Computed values

triclinic Ga2Al5As7 (P1), neutral vacancy on the As sublattice (site 2 of 4), 28-atom cell, from the pure elements by revPBE (remark: doubtful: it includes the strain energy of another functional's geometry) -> formation energy 3.36 eV
rhombohedral SnHfGe2 (R3m), (11-20) facet, 13.0 Å film by DFT (PBE) (remark: doubtful: the cells may differ in a second way, such as a distortion that only some of them made, so their differences needn't come from the stated change) -> mean distance to the nearest neighbour 2.733 Å, distance between the film's outermost nuclei 8.345 Å, shortest distance between two atoms 2.654 Å
InAl3O6 (R3), neutral Al vacancy (site 2 of 3), 40-atom cell, from the pure elements by PBE+D3 (remark: doubtful: it includes the strain energy of another functional's geometry) -> formation energy 11.88 eV
trigonal MoReS3Te (P3m1), Se substituting for Te, 1 in 4 by PBE+D3(BJ) -> density of states within about 0.4 eV of the Fermi level 0.249 states/eV per atom
tetragonal rutile vanadium dioxide, (100) facet, 11.3 Å film by DFT (LDA) -> mean distance to the nearest neighbour 1.817 Å, distance between the film's outermost nuclei 10.98 Å
cubic palladium ditelluride (PdTe2) (Pa-3) by hybrid DFT (HSE06) (remark: doubtful) -> calculated gap between filled and empty levels 0.171 eV
rhombohedral MnCo3 (R-3m) by PET-OMat-S (machine-learned potential) -> volume 11.4 Å³/atom
Ba2SnTiO6 (Amm2) by DFT (PBEsol) (remark: doubtful) -> hole mass (harmonic mean over directions) 1.067 m_e
hexagonal boron nitride (BN) (P-6m2) by DFT (LDA) -> volume 8.6 Å³/atom; vs experimental value: BN (F-43m): volume 5.91 Å³/atom (diffraction)
Rh3Si2 (P-3m1), neutral O interstitial, 30-atom cell, Si-rich by MACE-MPA-0 (machine-learned potential) -> formation energy 1.30 eV
orthorhombic tridymite (silica) (C2221), (110) facet, 4.4 Å film by HSE06@PBE -> ionization energy 9.73 eV; vs experimental value: SiO2 (amorphous): ionisation energy 9.4 eV
rhombohedral InGaSe2 (R3m), sheet, 1 layer by DFT (r2SCAN) (remark: doubtful) -> electron affinity 4.33 eV